First-principles data

With MACE-MPA-0 (machine-learned potential), we obtain for ordered Hg0.25Zn0.75S0.75Se0.25 (P3m1, trigonal) an energy of formation of -0.60 eV/atom.
With r2SCAN+D3(BJ), we obtain for 2H-WS2 (P63/mmc, hexagonal) (-2.25% [11-20] uniaxial strain) a hole mass (harmonic mean over directions) of 0.676 m_e, an energy relative to the unstrained cell of 7.358 meV/atom and a uniaxial stress, positive in tension of -5.974 GPa. As measured, WS2 (single layer, P63/mmc) has a hole mass of 0.39 m_e (monolayer, film, 300 K, parabolic fit of ARPES bands).
Calculations on PbSnSTe (R3m) (-1.2% biaxial strain in the (0001) plane) with PBEsol yield a strain normal to the (0001) plane of 1.362 %.
With HSE06, we obtain for ordered In0.25Ga0.75S (P3m1, trigonal) a calculated smallest direct gap of 2.245 eV.
With revPBE, we obtain for MgCrPBr (Pmm2) (+4.5% shear strain between [010] and [001]) a net moment of 1.00 μB/atom.
With PBEsol, we obtain for Sr2RuSnO6 (P4/mmm, tetragonal) a net moment of 0.00 μB/atom.
With PBE+D3(BJ), we obtain for Mo3SnS8 (Pmm2, orthorhombic) a longest distance from Mo to its first shell of neighbours of 2.451 Å.
Calculations on hcp Mg (P63/mmc, hexagonal) with LDA yield a density of states within about 0.2 eV of the Fermi level of 0.368 states/eV per atom, an energy relative to the R-3m structure of -3.58 meV/atom, a shear modulus (Hill average) of 23.35 GPa, a Young's modulus (Hill average) of 59.20 GPa, a Poisson's ratio (Hill average) of 0.268 and a longitudinal speed of sound in a polycrystal of 6.266 km/s. As measured, Mg (P63/mmc) has a shear modulus of 17 GPa (hcp), a Young's modulus of 44 GPa (hcp), a Poisson's ratio of 0.277 (hcp (A3)) and a longitudinal speed of sound of 5.77 km/s (drawn, annealed).
With PBEsol, we obtain for Co5Cu (P-62m, hexagonal) (+2.4% [1-100] uniaxial strain) a lattice constant a of 4.330 Å, a lattice constant c of 3.982 Å, a density of 9.359 g/cm³, a mean distance to the nearest neighbour of 2.447 Å, a shortest distance from Cu to its first shell of neighbours of 2.459 Å and a longest distance from Cu to its first shell of neighbours of 2.519 Å.
With r2SCAN, we obtain for InGaSb2N4 (Pm) a density of states within about 0.2 eV of the Fermi level of 0.058 states/eV per atom.
Calculations on SnSiC2 (P3m1) (-1% uniaxial strain along [0001]) with r2SCAN yield a mean electron mass of 0.40 m_e.
With PBE+D3, we obtain for sulphotsumoite (Bi3Te2S) (-2.4% (0001) biaxial strain) (remark: without LO-TO splitting) a top optical phonon of 217 cm-1.
Calculations on ordered Sc0.5Ga0.5N (Pna21, orthorhombic) with LDA (remark: doubtful) yield a hole mass (harmonic mean over directions) of 3.422 m_e.
Calculations on Sr2AgO4 (I4/mmm, tetragonal) with PBE yield a calculated band gap of 0.00 eV.
With LDA, we obtain for D022 TiAl3 (-1.5% (001) biaxial strain) a density of states within about 0.2 eV of the Fermi level of 0.404 states/eV per atom and a mean Fermi velocity of 4.829 10⁵ m/s.
Calculations on cubic LaAlO3 (Pm-3m, cubic) (+2% (111) biaxial strain) with HSE06@PBE yield a calculated smallest direct gap of 5.158 eV. In the lab, unstrained LaAlO3 (R-3c) shows a band gap of 5.6 eV (single crystal, optical measurement).